First-principles data

We ran hybrid DFT (HSE06) on cubic NaSrHgBi in F-43m (-1.5% biaxial strain in the (001) plane) and found that its computed band-gap energy is 0.60 eV.

When tetragonal HfNi₂Al₅ in I4/mmm (-4.5% biaxial strain in the (001) plane, other dimensions held) is calculated with hybrid DFT (HSE06), the DOS within ~0.2 eV of EF is 0.189 states/eV per atom.

When rhombohedral Mg₂Cd₃Se₃Te₂ in R3m (-3% biaxial strain in the (10-10) plane) is calculated with DFT-PBEsol, the total energy per atom referenced to zero strain is 11.13 meV per atom and the mean biaxial stress (tension positive) is -1.905 GPa.

When trigonal CuZrN₂ in P3m1 is calculated with DFT (r2SCAN), the DOS within ~0.2 eV of EF is 0.938 states/eV per atom, the avg. Fermi velocity vF is 2.387 10⁵ m/s, the isotropic shear modulus μ (Hill approximation) is 68.65 GPa, the Young's modulus E in the Hill approximation is 184.1 GPa, the C11 is 321.1 GPa and the C12 is 170.3 GPa.

We ran r2SCAN+SOC on BaSrCd2 in R3m and found that its E_form is -0.27 eV per atom.

We ran MACE-MPA-0 (machine-learned potential) on orthorhombic elemental uranium in Cmcm and found that its isotropic shear modulus μ (Hill approximation) is 81.33 GPa, its Young's modulus E in the Hill approximation is 218.8 GPa, its Poisson's ratio (Hill) is 0.345, its polycrystalline P-wave velocity is 4.122 km/s, its S-wave velocity of the polycrystalline material is 2.006 km/s and its Debye temperature from elastic constants is 249.1 K. As measured, U (Cmcm) has a shear modulus of 73.5 GPa, a Young's modulus of 203 GPa (α), a Poisson's ratio of 0.23 (polycrystal, 295 K), a longitudinal speed of sound of 3370 m/s (293 K), a transverse speed of sound of 2.02 km/s and a Debye temperature of 160 K (295 K).

When orthorhombic ordered W₀.₅Mo₀.₅Se₂ in Amm2 is calculated with DFT (LDA) (remark: doubtful: it includes the strain energy of another functional's geometry), the relative energy vs. the P-6m2 ordering with 0% heteroatomic pairs is -0.992 meV per atom.

We ran PBE0 on cubic Ba₂FeH₆ in Fm-3m and found that its computed band-gap energy is 3.77 eV.